According to PBEsol+DMFT, tetragonal RhNi₃ intermetallic in I4/mmm, tetragonal (fixed CoNi₃ cell) has a highest long-lived on-site d-electron moment in the paramagnetic (PM) phase of 0.220 μB, a maximum instantaneous local moment of a d shell of 1.224 μB and a mass enhancement m*/m of 1.663.
According to HSE06, orthorhombic MgScInGa intermetallic in Pmmm, orthorhombic has a ΔEf of -0.44 eV atom⁻¹.
According to SevenNet-l3i5 (machine-learned potential), trigonal hafnium tin oxide HfSn₂O₆ in P-31m, trigonal has a ΔEf of -2.20 eV atom⁻¹.
At the r²SCAN+D3(BJ)-ATM level, monoclinic zinc tantalum vanadium oxide Zn₆Ta₃VO₁₆ in Cm, monoclinic (remark: doubtful) shows an effective mass of electrons of 8.51 m₀.
According to PBEsol, rhombohedral C1 Mg1 N2 in R-3m, rhombohedral (+1% [0001] uniaxial strain) has a V/N of 10.9 Å3/atom.
According to HSE06, HfNbC2 in R-3m (+2% biaxial strain in the (11-20) plane) (remark: doubtful: the average over energy may be far from the value at the Fermi level itself, and can even change the other way) has a density of electronic states g(E) within roughly 0.2 eV on either side of the Fermi level of 0.282 states/eV per atom.
According to r²SCAN, monoclinic Ga1 In3 S2 Se4 in Cm, monoclinic has an orientationally averaged effective hole mass (harmonic average) of 0.484 m₀, a highest Γ-point phonon frequency of the simulation cell of 367.0 1/cm and a mixing enthalpy with respect to I41md In₂SSe₂ and I41md Ga₂SSe₂ of -0.243 meV atom⁻¹.
At the r²SCAN level, TaAlCo4 in F-43m shows a calculated density of 10.38 g cm⁻³, a mean distance to the closest neighbouring atom of 2.441 Å, a length of lattice vector a of 6.571 Å and a mean distance between the aluminum site and the 16 closest atoms of 2.753 Å.
At the optB88-vdW level, rhombohedral hafnium zinc nitride Hf₂ZnN in R-3m, rhombohedral shows a V/N of 15.5 Å3/atom.
According to r²SCAN, tetragonal Nb₃Ru intermetallic in P4/mmm, tetragonal has a length of lattice vector a of 4.558 Å, a lattice constant c of 3.216 Å, a calculated density of 9.439 g cm⁻³, a mean distance to the closest neighbouring atom of 2.789 Å and a minimum nearest-neighbour distance for Ru of 2.789 Å.
At the r²SCAN-L level, zincblende LuN shows a V/N of 16.8 Å3/atom. When LuN (Fm-3m) is measured, the volume is 13.53 Å³/atom (diffraction).
According to HSE06, rhombohedral cadmium gallium bismuth telluride CdGaBiTe in R3m, rhombohedral has a density of electronic states g(E) within roughly 0.2 eV on either side of the Fermi level of 0.020 states/eV per atom.
At the AM05 level, tetragonal tantalum arsenide TaAs in I4₁md, tetragonal (+0.5% [001] uniaxial strain) shows a calculated electronic band gap of 0.00 eV.
According to LAK, tetragonal NbW₃ intermetallic in P4/mmm, tetragonal has a V/N of 17.0 Å3/atom.
At the r²SCAN+rVV10 level, hexagonal S2 Te2 Ti1 W1 in P-6m2, hexagonal (-2% [11-20] uniaxial strain) (remark: doubtful) shows a total magnetic moment per atom of 0.04 μB/atom.
At the PBEsol level, tetragonal Cs₄BaSr₃Bi₄ intermetallic in I-42m, tetragonal (remark: doubtful) shows a one-third of the trace of the high-frequency dielectric tensor of 7.157 and a direction-averaged n(0) of 2.675.
At the HISS level, Zr4RuCu in Cmmm shows a min. optical phonon freq. at Γ (imag. as negative) of 114.3 1/cm.
At the r²SCAN level, trigonal C1 Ga1 Nb1 Zr1 in P-3m1, trigonal shows a V/N of 15.7 Å3/atom.
According to BEEF-vdW, hexagonal tin iron germanide SnFe₃Ge₂ in P6/mmm, hexagonal (-0.5% [11-20] uniaxial strain) has a V/N of 15.6 Å3/atom.
At the PBEsol level, monoclinic tin germanide Sn₇Ge in Cm, monoclinic (external pressure of 4 GPa) shows a density of electronic states g(E) within roughly 0.2 eV on either side of the Fermi level of 0.080 states/eV per atom.
According to PBEsol, Ti2S in P-3m1 (on the lattice of Zr2S) (remark: doubtful) has a phonon contribution to the basal-plane electrical resistivity at 300 K of 121.8 μΩ-cm, a phonon-limited electrical resistivity ρc at 300 K of 89.04 μΩ-cm, an electron-phonon coupling parameter of 0.224 and an electronic mean free path ℓ at 300 K of 4.254 nm. Experimentally, unstrained Ti2S (Pnnm) has a resistivity of 300 μΩ cm (293 K).
According to PBEsol, orthorhombic B4 P3 Sb1 in Amm2, orthorhombic (+0.75% [001] uniaxial strain) has an energy difference ΔE with respect to the unstrained lattice of 0.575 meV atom⁻¹ and a uniaxial stress (tension positive) of 1.944 GPa.
According to r²SCAN, orthorhombic sodium silver sulfide NaAgS in Cmme, orthorhombic has a transverse elastic wave velocity in the polycrystal of 1.481 km/s and a Debye temperature derived from elastic moduli of 172.7 K.
According to r²SCAN, monoclinic lanthanum mercury hafnium arsenide LaHgHfAs₃ in P2₁/m, monoclinic has a ΔEf of -0.94 eV atom⁻¹.